Within HSE06+D3, N2O (Pnma) (at 8 GPa) is found to have a calculated band gap Eg of 7.18 eV.

Within GAM, Ti3Co2PtSi3 (Cm) (remark: doubtful: it includes the strain energy of another functional's geometry) is found to have a heat of formation of -0.22 eV per atom.

Within rev-vdW-DF2, tungsten diselenide (WSe2) (P-6m2) (ε_biax = +3% in the (0001) plane) is found to have a directional harmonic mean hole mass ⟨1/mh*⟩⁻¹ of 0.818 mₑ, a ΔE vs. the undeformed cell of 24.09 meV per atom and a direction-averaged in-plane stress σip (positive for tension) of 5.845 GPa. Experimentally, WSe2 (monolayer, P63/mmc) has a hole mass of 0.45 m_e (monolayer, temperature dependence of Shubnikov-de Haas oscillation amplitude).

Within HSE06+D3, CBrN (Pmmn) (ε_biax = -1.6% in the (010) plane) is found to have a volume of 23.5 Å^3/atom.